First-principles data

Within DFT-r2SCAN, Li2Ba2HfS5 (C2/m) is found to have a formation energy of -2.01 eV/atom.
AlHf$_{15}$N$_8$ (Imm2) was studied in DFT-r2SCAN, where its magnetic moment equals 0.00 μB/atom.
K$_4$CdAs$_2$ (R-3m) was studied in DFT-r2SCAN, where its energy of the cheapest swap of two unlike atoms equals 1.33 eV.
Within DFT-r2SCAN, the (102) facet of MgGa$_2$SiAs$_4$ (I-42m) (remark: on (102), O next to Ga, H to As) is found to have a barrier to splitting adsorbed H2O in r2SCAN of 0.64 eV, an energy of H2O's fragments side by side in r2SCAN of -0.70 eV and a transition-state energy for splitting H2O in r2SCAN of -0.457 eV.
Within the study of adsorption in HSE06+D4 (starting from r²SCAN's structures), the (210) facet of CaB$_4$ (Pnma) is found to have an adsorption energy of O by HSE06+D4 of -2.42 eV, an adsorption energy of S by HSE06+D4 of -2.27 eV and an adsorption energy of O less that of S by HSE06+D4 of -0.151 eV.
Within r²SCAN+rVV10, K2CrO4 (Pnma) is found to have a formation energy of -2.18 eV/atom. Experimentally, it has a formation enthalpy of -1382.8 kJ/mol (298 K).
MgBe$_2$N$_2$ (P-3m1) was studied in DFT-r2SCAN, where its volume equals 7.6 Å³/atom. Measurements on MgBe2N2 (P-3m1) find a volume of 7.70 Å³/atom (diffraction).
KGe$_3$As$_3$ (Pnma) was studied in r²SCAN+rVV10, where its volume equals 25.2 Å³/atom.